Simulation summary

Na₃SnBi₂ in Cmcm by DFT (r2SCAN) → bulk modulus 32 GPa
nickel aluminate (110) in Imma by r2SCAN+U → surface energy 1.75 J/m2
NiSc4N3 in P4/nmm by DFT (r2SCAN) (remark: the magnetic order is undecided) → magnetic moment 0.05 μB/atom
calcium pyrotantalate in Imma by hybrid DFT (HSE06) → computed band gap 4.87 eV
LaDyTi₂O₅S₂ in I4mm by r2SCAN, of the electrons alone, at long wavelengths → birefringence 0.005, refractive index 2.493
Ti2AlC2 in P-6m2 by DFT (r2SCAN) → volume 11.8 Å³/atom
PaCoC₂ in P4/nmm by DFT (r2SCAN) → density 11.42 g/cm³, energy above competing phases -4 meV/atom, cohesive energy 6.88 eV/atom, states at Fermi level 0.53 per eV per atom
ScMoB₄ in Pbam by DD-r2SCANH with spin-orbit coupling → computed band gap 0.31 eV
Ta₅B₁₂ in R3̄m by DFT (r2SCAN) → computed band gap 0.00 eV
VMn₂Co₃Ge₃ in Pnma by DFT (r2SCAN) → formation energy -0.23 eV/atom
CsMn₂FeO₆ in C2/m, temperature: 300 by Boltzmann equation in r2SCAN+U → mean width of the phonons, as a share of their frequency, in r2SCAN+U at 300 K 1.3 %, share of the lattice thermal conductivity that is tunnelling between modes at 300 K by the Boltzmann equation in r2SCAN+U 2.17 %
beryllium silicate in R3̄, temperature: 300 by Boltzmann equation in PET-MAD, on a structure that the potential relaxed and DFT didn't → share of the lattice thermal conductivity that is tunnelling between modes at 300 K by the Boltzmann equation in a learned potential 1.40 %, share of the heat-carrying phonons' scattering that is by four-phonon collisions at 300 K by the Boltzmann equation in a learned potential 3.0 %, free path beyond which half of the heat is carried at 300 K by the Boltzmann equation in a learned potential 177.6 nm, lattice thermal conductivity along a at 300 K by the Boltzmann equation in a learned potential 49.70 W/(m K), lattice thermal conductivity along b at 300 K by the Boltzmann equation in a learned potential 49.70 W/(m K), lattice thermal conductivity along c at 300 K by the Boltzmann equation in a learned potential 79.62 W/(m K)
AgZn2GaSe4 in I-42m by DFT (r2SCAN) → magnetic moment 0.00 μB/atom
FeSn2SbO8 in P2, (110) surface by r2SCAN+U → surface energy 1.52 J/m2
TiTaRe2 in Fm-3m, (211) surface by DFT (r2SCAN) → work function 4.10 eV
anorpiment (arsenic trisulfide) by a fit to the RPA's screening (on r2SCAN's bands) → inverse range of the screening 1.22 Å⁻¹
Mg₃NbN₃F in Pm3̄m by DFT (r2SCAN) → volume 10.2 Å³/atom
K₅MnZrNbO₅F₆ in P4̄2₁m by PBEsol+U → static dielectric constant 38.2
La3IrO in Pnma by DFT (r2SCAN) → shear modulus 23 GPa, Young's modulus 63 GPa
LiSrPO4 in P31c, (11-22) surface by DFT (r2SCAN) (remark: perhaps lowered by a distortion) → surface energy 0.96 J/m2
Pt4Cu3Ge in I4/mmm by r2SCAN, harmonic → lowest optical phonon at Γ (negative if imaginary) by r2SCAN 74 cm⁻¹, highest phonon at Γ without the LO shift by r2SCAN 220 cm⁻¹, lowest phonon among the waves that double the cell (negative if imaginary) by r2SCAN -7 cm⁻¹, top of the phonon spectrum by r2SCAN 231 cm⁻¹
W₇MoTe₁₆ in P6̄m2, temperature: 900, bands: hse06, carriers: electrons, doping: 19 by strained cells' stresses (r2SCAN+rVV10) → longitudinal modulus, as AMSET was given it 83 GPa
ZnAl₂SiAs₄ in I4̄2m, temperature: 300 by Boltzmann equation in PET-MAD, on a structure that the potential relaxed and DFT didn't → share of the lattice thermal conductivity that is tunnelling between modes at 300 K by the Boltzmann equation in a learned potential 0.33 %, share of the heat-carrying phonons' scattering that is by four-phonon collisions at 300 K by the Boltzmann equation in a learned potential 11.2 %, free path beyond which half of the heat is carried at 300 K by the Boltzmann equation in a learned potential 310.4 nm, lattice thermal conductivity along a at 300 K by the Boltzmann equation in a learned potential 33.01 W/(m K), lattice thermal conductivity along b at 300 K by the Boltzmann equation in a learned potential 33.01 W/(m K), lattice thermal conductivity along c at 300 K by the Boltzmann equation in a learned potential 31.62 W/(m K)
Na₃Mn₆Ga₂As₆Te₂ in P3̄m1 by DFT (r2SCAN) → shear modulus 17 GPa, Young's modulus 42 GPa
Ba₃Si₄C₂ in Ibam, temperature: 300 by Boltzmann equation in PET-MAD, on a structure that the potential relaxed and DFT didn't → mean width of the phonons, as a share of their frequency, at 300 K by the Boltzmann equation in a learned potential 14.19 %
Na₂LaAlS₄ in I4̄2m by DFT (r2SCAN) → reflectance at 58.4 nm by TDDFT 3.8 %, reflectance at 30.4 nm by TDDFT 0.23 %, depth of absorption at 58.4 nm by TDDFT 17.5 nm, depth of absorption at 30.4 nm by TDDFT 81.9 nm
L10 NiZn by DFT (r2SCAN) → volume 11.6 Å³/atom [experiment: volume = 12.19 Å³/atom (diffraction)]
nantokite (copper(I) chloride) by optB86b-vdW → magnetic moment 0.00 μB/atom
Cs2Pd3SnSe6 in R-3m, temperature: 300, bands: hse06, carriers: holes, doping: 19 by AMSET without the carriers' screening of phonons (r2SCAN's bands fitted to HSE06's, with spin-orbit coupling) → Seebeck coefficient with 10¹⁹ holes per cm³ at 300 K by AMSET 365 μV/K, peak power factor with holes at 300 K by AMSET 5.2 μW/(cm K²), peak power factor with holes at 300 K by AMSET along the best axis 6.9 μW/(cm K²), ratio of the best axis's peak power factor with holes at 300 K by AMSET to the worst axis's at that doping 4.0, peak figure of merit with holes at 300 K for an assumed lattice 0.14
BaS₇ in C2, element: Ba by r2SCAN, harmonic → lowest optical phonon at Γ (negative if imaginary) by r2SCAN 47 cm⁻¹, highest phonon at Γ without the LO shift by r2SCAN 475 cm⁻¹, lowest phonon among the waves that double the cell (negative if imaginary) by r2SCAN 17 cm⁻¹, most imaginary phonon (negative, or 0 if there is none) by r2SCAN 0 cm⁻¹, top of the phonon spectrum by r2SCAN 476 cm⁻¹, mean phonon frequency by r2SCAN 207 cm⁻¹
Bi₂In₂Te₅ in P3̄m1 by rev-vdW-DF2 → magnetic moment 0.00 μB/atom
Ge₂MoN₄ in P6₃/mmc by r2SCAN with the gap of HSE06, with independent particles → film's extinction coefficient k at 193 nm 1.79, film's refractive index n at 193 nm 2.53